First-principles data

1. MnAl (space group P4/mmm), -1.5% uniaxial strain along [110]: r²SCAN cell volume per atom 13.4 Å³/atom
2. ordered AlP₀.₅As₀.₅ (space group P4̄m2): GGA-PBEsol cell volume per atom 21.7 Å³/atom
3. NpO₂F₂ (space group R3̄m): r2SCAN+D3(BJ) (remark: doubtful) wavenumber of the lowest-lying optical phonon at the Brillouin zone centre (negative if imaginary) 64.78 cm-1
4. AgAu₂Sc₃ (space group P4/mmm): GGA-PBEsol second-order elastic constant C33 143.6 GPa, second-order elastic constant C44 54.17 GPa, Poisson's ratio from the Hill-averaged bulk and shear moduli 0.329, polycrystalline longitudinal elastic wave velocity v_l 4.196 km s⁻¹, aggregate shear-wave velocity V_S 2.117 km s⁻¹, Debye temperature from elastic constants 264.6 K
5. Cu₃Rh₅ (space group Cmmm): MACE-MPA-0 (machine-learned potential) cell volume per atom 13.5 Å³/atom
6. Ag₃POTe₃ (space group Cm): r²SCAN cell volume per atom 27.2 Å³/atom
7. GaAlPt₂Ca (space group P4/nmm), at the lattice parameters of CaPt₂AlSi: GGA-PBEsol bulk modulus K 137 GPa
8. GaNi₂Fe (space group P4/mmm): r²SCAN density of states within about 0.2 eV of the Fermi energy 0.494 states/eV per atom, ⟨v_F⟩ 4.010 10⁵ m/s, spin polarization around the Fermi energy -27.99 %, largest local spin magnetic moment μ_spin 2.983 Bohr magnetons
9. CdRb₂GeSe₄ (space group I4̄), at the lattice parameters of K₂CdGeSe₄: TPSSh photon energy at which the absorption coefficient reaches 10 μm⁻¹ 3.161 eV, reflectance R at λ = 589 nm 17.38 %, refractive index n (λ = 589 nm) 2.430, Im(ñ) at 589 nm 0.000, refractive index n (λ = 193 nm) 2.107, Im(ñ) at 193 nm 1.596
10. ZnHf₂O (space group Cmcm): r²SCAN computed bandgap 0.00 eV
11. LaInAl2O6 (space group R32): SCAN (remark: doubtful) reciprocal of the direction-averaged inverse hole effective mass 1.744 m0
12. Cs₃H₂F (space group I4/mmm): GW (G0W0 from PBEsol) computed direct gap E_g,dir 4.766 eV, median of the energy distribution of optical transitions 13.20 eV
13. Rb3K2LiAs2 (space group R-3m), on the lattice of Rb3K2LiSb2: AM05 computed direct gap E_g,dir 0.268 eV
14. Pb₃In₃Ir₄ (space group P2/m): GGA-PBEsol bulk modulus K 131 GPa
15. FeMn₂Ba₃O₉ (space group P3m1), -1.5% equibiaxial strain in (0001): BEEF-vdW magnetization M 0.27 μB/atom
16. β-InSe (space group P6₃/mmc), uniaxial strain ε = -2% along [0001]: rVV10 cell volume per atom 30.5 Å³/atom
17. ZrNiCoSi₂ (space group F222): PET-OMat-S (machine-learned potential) bulk modulus K 166 GPa
18. C₈H₆N₂O₂Se₄ (space group P1̄), at the lattice parameters of C₈H₆N₂O₂S₄: HSE06+D3(BJ) computed direct gap E_g,dir 1.174 eV, reciprocal of the direction-averaged inverse hole effective mass 0.423 m0
19. Pd₉La₂Sr (space group R3̄m), pressure: 4 GPa: GGA-PBEsol density of states within about 0.4 eV of the Fermi energy 0.574 states/eV per atom
20. SnTaTi₂ (space group P4₂/mmc), +1% equibiaxial strain in (001): HSE computed bandgap 0.00 eV
21. MoZr₄N₄ (space group I4/m), -0.75% equibiaxial strain in (001): r²SCAN a 7.018 Å, c 4.603 Å, density 7.571 g/cm^3, average nearest-neighbor distance 2.212 Å, shortest Zr–neighbor distance in the first coordination shell 2.211 Å, maximum first-shell bond length around zirconium 2.302 Å
22. RuMo₅ (space group P4/mmm): GGA-PBEsol E_form 0.11 eV/atom
23. delafossite CoPdO₂, uniaxial strain ε = -1% along [0001]: r2SCAN+SOC computed bandgap 0.00 eV [experiment: unstrained CoPdO2 (delafossite, R-3m): band gap 0 eV (metallic, no gap)]
24. BaCa2NP (space group P4/mmm): r²SCAN cell volume per atom 24.7 Å³/atom
25. Cu4CdSnS6 (space group P2/m): PET-OMat-S (machine-learned potential) cell volume per atom 17.5 Å³/atom
26. Sr2Bi2S7 (space group Imma): r²SCAN (remark: doubtful: two programs disagree under PBEsol) a 10.41 Å, shortest S–neighbor distance in the first coordination shell 2.472 Å, maximum first-shell bond length around sulfur 3.156 Å
27. BiAg₆SbTe₄Se₄ (space group P1): PET-MAD-S 1.6 (machine-learned potential) cell volume per atom 30.6 Å³/atom
28. NaVS2 (space group R3m), +2% uniaxial strain along [11-20], other dimensions held: r²SCAN (remark: not the ground state) magnetization M 0.50 μB/atom
29. C6H11NS5 (space group P1): r2SCAN+D3(BJ) (remark: doubtful) reciprocal of the direction-averaged inverse hole effective mass 3.300 m0
30. Tl4SSe (space group C2/m), -2.4% biaxial strain in the (010) plane, other dimensions held: HSE density of states within about 0.2 eV of the Fermi energy 0.060 states/eV per atom
31. C₁₄H₁₄N₄O₄ (space group P1̄), pressure: 0.5 GPa: HSE06+D3 computed bandgap 3.14 eV
32. C28H30O2S2 (space group P-1), at 2 GPa: HSE06+D3 computed direct gap E_g,dir 1.440 eV, reciprocal of the direction-averaged inverse hole effective mass 1.751 m0